When orthorhombic GaAl2BP4 [Pmm2] is calculated with RS-DDH, the calculated E_gap is 1.59 eV.
When monoclinic InGa4AlNP5 [Cm] is calculated with LC-ωPBE+SOC, the calculated E_gap is 5.48 eV.
We ran SCAN0 on cubic antiperovskite Ca3GeO [Pm-3m] (+1.5% uniaxial strain along [001]) and found that its calculated E_gap is 1.28 eV. In the lab, unstrained Ca3GeO (Imma) shows a band gap of 0.8 eV (powder, diffuse reflectance).
We ran GGA-PBEsol on cubic RbCs2As [Fm-3m] and found that its calculated E_gap is 0.39 eV.
We ran HISS on hexagonal Au3Ag [P-6m2] and found that its calculated E_gap is 0.00 eV.
We ran HSE on Sc3YAl8 [P3m1] and found that its calculated E_gap is 0.00 eV.
We ran LDA on orthorhombic GaAl5As6 [C222] (in the GaAl5P6 lattice) and found that its calculated E_gap is 1.10 eV.
We ran HSE on tetragonal BaLa2Ga3 [P4/mmm] and found that its calculated E_gap is 0.00 eV.
We ran HSE on hexagonal Ti3Ir2NiAl3 [P-62m] (+4.5% biaxial strain in (0001), no Poisson relaxation) and found that its calculated E_gap is 0.00 eV.
When orthorhombic ordered Ga0.8Al0.2As0.4P0.6 [Imm2] is calculated with evGW0@r2SCAN, the calculated E_gap is 2.07 eV.
We ran HSE on orthorhombic V5W3 [Cmmm] (in the Ta5W3 lattice) and found that its calculated E_gap is 0.00 eV.
When ZrSn3S6Se2 [R-3m] (on the lattice of TiSn3S6Se2) is calculated with evGW0@r2SCAN, the calculated E_gap is 1.34 eV.